Computed values

With r2SCAN+rVV10, we obtain for the barium strontium tantalum oxide BaSrTa2O7 [Immm, no. 71] a volume of 14 Å³ per atom. When it is measured, the volume is 14.35 Å³/atom (diffraction). Calculations on the (0 0 1) facet of Mo-Zn compound MoZn5 [Immm, no. 71] with DFT (r2SCAN) yield a work function of 4.4 eV. With DFT (r2SCAN), we obtain for the (1 2 3) facet of Ca-Ga compound Ca3Ga11 [Immm, no. 71] a work function of 3.9 eV. With DFT (r2SCAN), we obtain for the cesium gadolinium molybdenum oxide CsGdMo2O8 [Pccm, no. 49] a volume of 16 Å³ per atom. Measurements on CsGdMo2O8 (P2/c) find a volume of 16.25 Å³/atom (300 K, diffraction). Calculations on B2 ScRh with DFT (r2SCAN) yield a spin polarisation of the current, negative for the minority spin of 0.00 %, a lowest plasma frequency of any direction of 4.55 eV, a highest plasma frequency of any direction of 4.55 eV, a resistivity times mean free path of 17.4 10⁻¹⁶ Ω m², a resistivity times mean free path, along the best axis of 17.4 10⁻¹⁶ Ω m² and a resistivity times mean free path, along the worst axis of 17.4 10⁻¹⁶ Ω m². With the study of a defect (r2SCAN, along one configuration coordinate), we obtain for Zr_Nb in lithium niobium oxide LiNb3O8 [P21/c, no. 14] a defect's Huang-Rhys factor of 20.3 and a room-temperature width of the acceptor's emission band of 0.719 eV. With r2SCAN, from the elastic constants, we obtain for B2 GdCd a longitudinal sound speed of a polycrystal of 3.29 km/s, a shear sound speed of a polycrystal of 1.73 km/s and a Debye temperature from the elastic constants of 188 K. Calculations on the (20-21) facet of Sr-Mg compound SrMg5 [P6/mmm, no. 191] with DFT (r2SCAN) yield a surface energy of 0.7 J/m². Calculations on ZnAlSbTe [Pmm2, no. 25] with DFT (r2SCAN) yield a magnetic moment of 0.0 μB per atom. With DFT (r2SCAN), we obtain for the magnesium nickel oxide MgNi2O4 [I41/amd, no. 141] a magnetic moment of 0.3 μB per atom. Calculations on the lanthanum nickel antimonide La2NiSb [Pnma, no. 62] with r2SCAN+rVV10 yield a shear modulus of 31 GPa and a Young's modulus of 78 GPa. Calculations on the (20-25) facet of Mn-Co compound Mn3Co2 [R-3m, no. 166] with DFT (r2SCAN) yield a work function of 3.8 eV. Calculations on Ba2ZnTeO6 [Fm-3m] with hybrid DFT (HSE06) yield a calculated band gap of 2.8 eV. When Ba2ZnTeO6 (12-layer polytype, R-3m) is measured, the band gap is 3.52 eV (powder, UV-visible absorption). Calculations on the magnesium mercury telluride MgHg4Te5 [I-4m2, no. 119] with derived from HSE06, and from the study of doping limits (r2SCAN+rVV10, against HSE06's band edges) yield a span between the two doping limits of 1.03 eV. Calculations on the (2 0 1) facet of Hf-Be-Ga compound Hf2Be2Ga [P4/mbm, no. 127] with DFT (r2SCAN) yield a surface energy of 2.2 J/m². With DFT (r2SCAN), we obtain for the (1 0 0) facet of thallium cadmium zinc chloride Tl24CdZn7Cl40 [I-4m2, no. 119] a surface energy of 0.2 J/m². With r2SCAN+rVV10, we obtain for β-Ag2Se (remark: with most of the surface rearranged) an elongation of the equilibrium shape of 1.03, a flatness of the equilibrium shape of 1.06, a mean surface energy of the equilibrium shape of 0.60 J/m², a formation energy of a 5 nm particle of -0.033 eV per atom and a sphericity of the equilibrium shape of 0.96. With the study of a defect (r2SCAN+rVV10, against HSE06's band edges), we obtain for Br_Se in Sb2Se2S [R-3m, no. 166] a defect's formation energy in mid-gap, under the growth that favours it of 0.33 eV. With the study of doping limits (r2SCAN, against HSE06's band edges), we obtain for NaLa(CO3)2 [Pmc21] a n-type doping limit below the conduction-band bottom of 2.48 eV and a p-type doping limit above the valence-band top of 1.17 eV. Calculations on the Th-Ni-Ru compound Th2NiRu [Fm-3m, no. 225] with DFT (r2SCAN) yield a formation energy of -0.3 eV per atom. With DFT (r2SCAN), we obtain for the (1 1 0) facet of Pt-Al compound Pt8Al [I4/mmm, no. 139] a surface energy of 2.0 J/m². With DFT (r2SCAN), we obtain for the (111) surface of Cu3GeS4 [I-42m] a surface energy of 0.6 J/m². Calculations on the (01-12) facet of mu-Nb7Ni6 (non-spin-polarized) with DFT (PBEsol) yield a work function of 4.4 eV. Calculations on the thallium tin sulfide Tl2Sn2S5 [C2/c, no. 15] with the study of doping limits (r2SCAN+rVV10, against HSE06's band edges) yield a n-type doping limit below the conduction-band bottom of 0.203 eV and a p-type doping limit above the valence-band top of 0.31 eV.